DFT results

According to r²SCAN, hexagonal intermetallic GdNi₂Al₃ (P6/mmm) (remark: the magnetic order is undecided) has a largest atomic moment of 7.15 μB, a magnetisation of 0.30 T, a size of the spin polarisation at Fermi level of 21 % and a lead of parallel spins over the best other order of -9 meV per magnetic atom.
According to r2SCAN+rVV10, tetragonal potassium palladium fluoride (K₂PdF₅) (P4/mmm) has a largest atomic moment of 0.41 μB, a magnetisation of 0.00 T and a lead of parallel spins over the best other order of -41 meV per magnetic atom.
According to r²SCAN, orthorhombic scandium telluride (Sc₅Te₂) (Cmcm) (remark: the magnetic order is undecided) has a largest atomic moment of 0.47 μB, a magnetisation of 0.08 T, a size of the spin polarisation at Fermi level of 5 % and a lead of parallel spins over the best other order of 0.0 meV per magnetic atom.
According to HSE06, tetragonal lithium magnesium chromium oxide (LiMg₆CrO₈) (P4/mmm) has a largest atomic moment of 2.42 μB, a magnetisation of 0.00 T and a lead of parallel spins over the best other order of -38 meV per magnetic atom.
According to optB86b-vdW, InGe7F32 (I-43m) (remark: the magnetic order is undecided) has a largest atomic moment of 0.20 μB, a magnetisation of 0.02 T, a size of the spin polarisation at Fermi level of 100 % and a lead of parallel spins over the best other order of 3 meV per magnetic atom.
At the r²SCAN level, Y4PtS2 (Cmcm) (remark: the magnetic order is undecided) shows a largest atomic moment of 0.04 μB, a magnetisation of 0.03 T and a size of the spin polarisation at Fermi level of 6 %.
At the r2SCAN+rVV10 level, trigonal lanthanum nitride (La₃N₂) (P3̄m1) (remark: the magnetic order is undecided) shows a largest atomic moment of 0.05 μB, a magnetisation of 0.07 T and a size of the spin polarisation at Fermi level of 17 %.
According to r²SCAN, Heusler AlNbCo₂ (Fm3̄m) has a largest atomic moment of 1.20 μB, a magnetisation of 0.45 T, a size of the spin polarisation at Fermi level of 100 % and a lead of parallel spins over the best other order of 125 meV per magnetic atom. In experiments on it, the ordered moment is 0.67 μB (for Co) and the saturation moment per atom is 0.338 μB (at 4.2 or 5 K).
According to r2SCAN+U, monoclinic barium titanium oxide (Ba₂Ti₁₃O₂₂) (Cc) has a largest atomic moment of 0.66 μB and a magnetisation of 0.00 T.
According to r²SCAN, tetragonal intermetallic MnFeGa (P4/mmm) has a largest atomic moment of 3.15 μB, a magnetisation of 1.67 T, a size of the spin polarisation at Fermi level of 4 % and a lead of parallel spins over the best other order of 9 meV per magnetic atom.
At the r²SCAN level, orthorhombic intermetallic Mn₂FeGa₃ (Cmce) shows a largest atomic moment of 3.40 μB, a magnetisation of 0.00 T, a size of the spin polarisation at Fermi level of 0.00 % and a lead of parallel spins over the best other order of -79 meV per magnetic atom.
According to r2SCANh, tetragonal Mo₈Sc₇FeBa₁₆O₄₈ (I4/mmm) (remark: the magnetic order is undecided) has a largest atomic moment of 3.47 μB and a magnetisation of 0.12 T.
According to r²SCAN, hexagonal VZr₃₆Ge₁₇N₁₈ (P6̄m2) (remark: the magnetic order is undecided) has a largest atomic moment of 2.18 μB, a magnetisation of 0.03 T, a size of the spin polarisation at Fermi level of 0.00 % and a lead of parallel spins over the best other order of 3 meV per magnetic atom.
At the r²SCAN level, monoclinic PdBe₇Ag₁₆Ge₈S₃₂ (C2) shows a largest atomic moment of 0.77 μB, a magnetisation of 0.00 T and a lead of parallel spins over the best other order of -1 meV per magnetic atom.
At the r²SCAN level, orthorhombic iron indium silicide (Fe₅In₃Si₂) (Cmcm) shows a largest atomic moment of 2.56 μB, a magnetisation of 0.00 T, a size of the spin polarisation at Fermi level of 0.00 % and a lead of parallel spins over the best other order of -18 meV per magnetic atom.
At the r2SCAN+rVV10 level, perovskite dysprosium chromite (remark: 4f moments left out) shows a largest atomic moment of 2.32 μB, a magnetisation of 0.00 T and a lead of parallel spins over the best other order of -37 meV per magnetic atom. As measured, it has an ordered moment of 9.6 μB (orthorhombic perovskite, for Dy, neutron diffraction).
According to r²SCAN, rhombohedral CrSc₁₆Ge₁₅O₅₆ (R3̄m) (remark: the magnetic order is undecided) has a largest atomic moment of 1.66 μB and a magnetisation of 0.03 T.
According to r²SCAN, triclinic copper niobium oxide (Cu₃Nb₂O₈) (P1̄) (remark: the magnetic order is undecided) has a largest atomic moment of 0.66 μB, a magnetisation of 0.08 T and a lead of parallel spins over the best other order of -9 meV per magnetic atom. Measurements on it find an ordered moment of 0.89 μB (for Cu, the larger of two copper sites' moments, at 1.6 K, by neutron diffraction, on a powder).
According to r²SCAN, trigonal nickel silicate hydroxide (P31m) (remark: the magnetic order is undecided) has a largest atomic moment of 1.67 μB, a magnetisation of 0.40 T and a lead of parallel spins over the best other order of 0.0 meV per magnetic atom.
At the r²SCAN level, L11 NiCu (R-3m) (remark: the magnetic order is undecided) shows a largest atomic moment of 0.45 μB, a magnetisation of 0.00 T, a size of the spin polarisation at Fermi level of 0.00 % and a lead of parallel spins over the best other order of -3 meV per magnetic atom.
At the r²SCAN level, eta-carbide-type Pd₂Zr₄O (remark: the magnetic order is undecided) shows a largest atomic moment of 0.10 μB, a magnetisation of 0.08 T, a size of the spin polarisation at Fermi level of 44 % and a lead of parallel spins over the best other order of 1 meV per magnetic atom.
According to r2SCAN+U, triclinic Cr₈Y₇SrTe₈O₄₈ (P1̄) (remark: the magnetic order is undecided) has a largest atomic moment of 2.41 μB, a magnetisation of 0.14 T, a size of the spin polarisation at Fermi level of 100 % and a lead of parallel spins over the best other order of -3 meV per magnetic atom.
According to r²SCAN, orthorhombic scandium cobalt arsenide (Sc₄CoAs) (Pnma) (remark: the magnetic order is undecided) has a largest atomic moment of 0.44 μB, a magnetisation of 0.12 T, a size of the spin polarisation at Fermi level of 23 % and a lead of parallel spins over the best other order of 1 meV per magnetic atom.
According to r²SCAN, Fe5Ni3 (Cmmm) has a largest atomic moment of 2.96 μB, a magnetisation of 2.07 T, a size of the spin polarisation at Fermi level of 50 % and a lead of parallel spins over the best other order of 100 meV per magnetic atom. When Fe0.625Ni0.375 (alloy) is measured, the saturation moment per atom is 1.914 μB (2 K, mean moment, mainly fcc).
According to r²SCAN, Ti5S8 (C2/m) (remark: the magnetic order is undecided) has a largest atomic moment of 0.20 μB, a magnetisation of 0.00 T, a size of the spin polarisation at Fermi level of 0.00 % and a lead of parallel spins over the best other order of -2 meV per magnetic atom.
According to r²SCAN, cubic strontium zinc oxide (Sr₃ZnO) (Pm3̄m) has a largest atomic moment of 0.11 μB, a magnetisation of 0.00 T, a size of the spin polarisation at Fermi level of 0.00 % and a lead of parallel spins over the best other order of -8 meV per magnetic atom.
According to r²SCAN, monoclinic scandium nickel silicide (ScNi₃Si₂) (C2/m) (remark: the magnetic order is undecided) has a largest atomic moment of 0.17 μB, a magnetisation of 0.03 T, a size of the spin polarisation at Fermi level of 5 % and a lead of parallel spins over the best other order of 3 meV per magnetic atom.
According to r²SCAN, orthorhombic holmium cobalt germanide (HoCoGe) (Pnma) (remark: 4f moments left out) has a largest atomic moment of 1.28 μB, a magnetisation of 0.00 T, a size of the spin polarisation at Fermi level of 0.00 % and a lead of parallel spins over the best other order of -65 meV per magnetic atom. Measurements on it find a saturation moment per atom of 2.833 μB (polycrystal, 5 K, SQUID magnetization at 5 T).
At the r²SCAN level, tetragonal intermetallic CaMn₄Al₈ (I4/mmm) shows a largest atomic moment of 3.09 μB, a magnetisation of 0.00 T, a size of the spin polarisation at Fermi level of 0.00 % and a lead of parallel spins over the best other order of -18 meV per magnetic atom.
According to r2SCAN+U, monoclinic MoFeLaCaO₆ (P2₁) has a largest atomic moment of 3.92 μB, a magnetisation of 0.29 T and a lead of parallel spins over the best other order of -105 meV per magnetic atom.
At the r²SCAN level, Ti3Cr2Ge3 (P63/mcm) shows a largest atomic moment of 2.58 μB, a magnetisation of 0.00 T, a size of the spin polarisation at Fermi level of 0.00 % and a lead of parallel spins over the best other order of -210 meV per magnetic atom.
According to r2SCAN+rVV10, naquite (iron monosilicide) (remark: the magnetic order is undecided) has a largest atomic moment of 1.48 μB, a magnetisation of 0.00 T, a size of the spin polarisation at Fermi level of 0.00 % and a lead of parallel spins over the best other order of 0.0 meV per magnetic atom. When FeSi (phase not stated) is measured, the saturation moment per atom is 0.1 μB (5 K, disordered alloy, per Fe atom, magnetisation measurements).